First-principles data

compound	symmetry	system	functional	remark	result	experiment
WSTe	P63mc	-	r²SCAN+D3(BJ)	-	calculated minimum direct energy gap 1.618 eV	-
Au3In4Sn2	P-3m1	-	GGA-PBE	-	DOS near EF (about ±0.2 eV) 0.345 states/eV per atom	-
HgIn	R-3m	-	r²SCAN	-	DOS near EF (about ±0.2 eV) 0.379 states/eV per atom; average Fermi velocity 13.33 10⁵ m/s	-
HfTiGe2Si2	F222	-	PET-OMAD-S (machine-learned potential)	-	lowest ω_opt(Γ) (< 0 if imaginary) 107.5 cm^-1	-
TaP	I41md	-	GGA-PBEsol	-	density ρ 11.38 g/cm³; mean distance to the closest neighbouring atom 2.511 Å; lattice constant a 3.311 Å; c-axis length 11.29 Å; mean P-site bond distance (CN = 6) 2.517 Å	density 11.1 g/cm³, a = 3.318, c = 11.339 Å (295 K, powder X-ray diffraction)
TaW3N4	Pmm2	-	SevenNet-0 (machine-learned potential)	-	mean atomic volume 10.5 Å³/atom	-
rock-salt CsCl	-	-	GGA-PBEsol	doubtful; without LO-TO splitting	ω_max(Γ) 88 cm^-1	CsCl (Pm-3m): highest zone-centre phonon 101 cm⁻¹ (film, far-infrared transmission)
Al2B2N3As	Pmm2	-	rVV10	-	lattice constant a 3.038 Å; unit-cell parameter b 7.084 Å; c-axis length 5.334 Å; density ρ 2.785 g/cm³; mean distance to the closest neighbouring atom 1.698 Å	-
monoclinic HfO2	P21/c	-	r²SCAN	-	calculated minimum direct energy gap 4.624 eV	smallest direct gap 5.61 eV (monoclinic, powder, 300 K, diffuse reflectance)
ZrAl2Sn	Pmm2	ε_[100] = -1%, uniaxial	GGA-PBE	-	DOS near EF (about ±0.2 eV) 0.408 states/eV per atom; average Fermi velocity 4.851 10⁵ m/s; E_strain 0.882 meV atom⁻¹; uniaxial stress σ (positive in tension) -1.387 GPa	-
SrIn2SbP	P63mc	ε_[0001] = +1%, uniaxial	GGA-PBE	-	mean atomic volume 31.2 Å³/atom	-
MnSnTa2O8	C2/m	opposite spins on successive (010) layers	vdW-DF-cx	-	mean atomic volume 14.0 Å³/atom	-
Sn2WReS8	Pmm2	-	GGA-PBE	doubtful: the cells may differ in a second way, such as a distortion that only some of them made, so their differences needn't come from the stated change	DOS near EF (about ±0.4 eV) 0.346 states/eV per atom	-
Hf3V2Ru2In4	Pbam	-	GGA-PBE	-	heat of formation -0.20 eV per atom	-
Nd2HgSnO6	P4/mmm	-	GGA-PBEsol	-	heat of formation -1.83 eV per atom	-
SiO2	I41/amd	-	non-SCC DFTB (tight binding)	-	energy difference ΔE with respect to the Fddd phase 298.5 meV atom⁻¹	-
Mg5SSe2Te2	Imm2	-	PET-OMAD-S+D3(BJ) (machine-learned potential)	without LO-TO splitting	ω_max(Γ) 336 cm^-1	-
Ir2Cu3Al3	P-6m2	-	MACE-MPA-0 (machine-learned potential)	-	mean atomic volume 14.8 Å³/atom	-
ordered InTe0.5S0.5	Fmmm	-	GGA-PBEsol	without LO-TO splitting	ω_max(Γ) 299 cm^-1	-
CsCl-type TaW	-	-	GGA-PBE	-	DOS near EF (about ±0.2 eV) 0.738 states/eV per atom; average Fermi velocity 6.704 10⁵ m/s; Hill shear modulus 71.14 GPa; VRH Young's modulus 194.7 GPa; energy difference ΔE with respect to the Imma phase 4.98 meV atom⁻¹; Poisson's ratio (Voigt–Reuss–Hill average) 0.369	-
NaFeO2	C2/m	-	TPSS	-	highest spin moment of any atom 3.820 μB	NaFeO2 (β, Pna21): ordered moment 4.2 μB (for Fe, 290 K)
cubic perovskite PbTiO3	-	12 GPa	r²SCAN	-	lattice constant a 3.868 Å; density ρ 8.698 g/cm³; mean distance to the closest neighbouring atom 2.094 Å; minimum distance from O to its nearest neighbors 1.934 Å; longest center-to-vertex distance in the O coordination polyhedron 1.934 Å; volume change -5.379 %	PbTiO3 (P4mm) at ambient pressure: density 7.9 g/cm³ (single crystal); PbTiO3 (cubic perovskite, Pm-3m) at ambient pressure: a = 3.964 Å (cubic phase)
La2ZnMoO6	R-3	-	GGA-PBE	-	heat of formation -2.54 eV per atom	-
HfTi2NbN4	Pmm2	-	MACE-MPA-0 (machine-learned potential)	-	mean atomic volume 10.5 Å³/atom	-